{"formula": "CH6BF4N3", "sg": "R3m", "case": "at 4 GPa", "experiment": "CH6BF4N3 (R3m) at ambient pressure: volume = 9.73 Å³/atom (diffraction)", "xc": "HSE06+D3", "mean atomic volume [A^3/atom]": 7.7}
{"formula": "tetragonal ordered In₀.₅Al₀.₅S", "sg": "I4̄2d", "xc": "r²SCAN+rVV10", "mean atomic volume [A^3/atom]": 24.1}
{"formula": "orthorhombic PbNb₆S₁₆", "sg": "Amm2", "xc": "PET-OMat-S (machine-learned potential)", "mean atomic volume [A^3/atom]": 23.4}
{"formula": "double perovskite Sr₂AlTaO₆", "case": "uniaxial [110] strain of +1%", "xc": "GGA-PBEsol", "mean atomic volume [A^3/atom]": 11.9}
{"formula": "tetragonal K₂CdTiO₄", "sg": "I4̄", "xc": "vdW-DF3-opt2", "mean atomic volume [A^3/atom]": 17.3}
{"formula": "PdTl2Br4Cl2", "sg": "I4/mmm", "xc": "r²SCAN", "mean atomic volume [A^3/atom]": 29.0}
{"formula": "hexagonal Ti₄AuC₂As", "sg": "P6̄m2", "xc": "PET-OMat-S (machine-learned potential)", "mean atomic volume [A^3/atom]": 13.7}
{"formula": "monoclinic C₄H₂N₄S₄", "sg": "C2/c", "case": "under an applied pressure of 3 GPa", "experiment": "C4H2N4S4 (C2/c) at ambient pressure: volume = 15.05 Å³/atom (291 K, diffraction)", "xc": "r²SCAN+D3(BJ)-ATM", "mean atomic volume [A^3/atom]": 12.5}
{"formula": "NbNi", "sg": "Pmma", "xc": "GGA-PBEsol", "mean atomic volume [A^3/atom]": 13.8}
{"formula": "GaGeBi2", "sg": "Fm-3m", "xc": "AM05", "mean atomic volume [A^3/atom]": 24.2}
{"formula": "MnRu2Li", "sg": "R-3m", "xc": "PET-OMat-S (machine-learned potential)", "mean atomic volume [A^3/atom]": 12.2}
{"formula": "orthorhombic ZrTiTa₂N₄", "sg": "Pmm2", "case": "ε_biax = +1% in the (001) plane", "xc": "GGA-PBEsol", "mean atomic volume [A^3/atom]": 10.7}
{"formula": "cubic Ba₂TiTaO₆", "sg": "Fm3̄m", "xc": "PET-OMAD-S (machine-learned potential)", "mean atomic volume [A^3/atom]": 13.1}
{"formula": "stibnite (Sb₂S₃)", "experiment": "volume = 24.33 Å³/atom (225 K, diffraction)", "xc": "SevenNet-0+D3(BJ) (machine-learned potential)", "mean atomic volume [A^3/atom]": 22.7}
{"formula": "orthorhombic In₇GaP₂As₆", "sg": "Pmm2", "case": "ε_biax = +1% in the (001) plane", "xc": "GGA-PBEsol", "mean atomic volume [A^3/atom]": 27.0}
{"formula": "tetragonal Ag₂Bi₂O₂SSe", "sg": "P4mm", "xc": "r²SCAN+D3(BJ)", "mean atomic volume [A^3/atom]": 18.1}
{"formula": "Ti5Al2C3", "sg": "R-3m", "case": "-1% biaxial strain in the (11-20) plane", "xc": "r²SCAN", "mean atomic volume [A^3/atom]": 12.9}
{"formula": "orthorhombic La₄RhCu₃", "sg": "Pmm2", "xc": "GGA-PBEsol", "mean atomic volume [A^3/atom]": 23.6}
{"formula": "tetragonal Ba₂Nb₅O₉", "sg": "P4/mmm", "experiment": "volume = 13.29 Å³/atom (diffraction)", "xc": "r²SCAN+SOC", "mean atomic volume [A^3/atom]": 13.4}
{"formula": "Ta5Co4Mo", "sg": "P4/mmm", "xc": "GGA-PBEsol", "mean atomic volume [A^3/atom]": 14.3}
{"formula": "hexagonal Co₂Al", "sg": "P6₃/mmc", "xc": "GGA-PBEsol", "mean atomic volume [A^3/atom]": 11.2}
{"formula": "hexagonal TiSe₂", "sg": "P6₃mc", "experiment": "TiSe2 (P-3m1): volume = 21.80 Å³/atom (diffraction)", "xc": "rev-vdW-DF2", "mean atomic volume [A^3/atom]": 21.9}
{"formula": "monoclinic MgAg₂SiTeSe₃", "sg": "Cm", "case": "Cm configuration, 50% heteroatomic pairs", "xc": "GGA-PBEsol", "mean atomic volume [A^3/atom]": 26.2}
{"formula": "hexagonal SrP", "sg": "P6₃/mmc", "case": "NiAs-type input structure", "experiment": "SrP (P-62m): volume = 28.14 Å³/atom (diffraction)", "xc": "PET-OMAD-S (machine-learned potential)", "mean atomic volume [A^3/atom]": 28.4}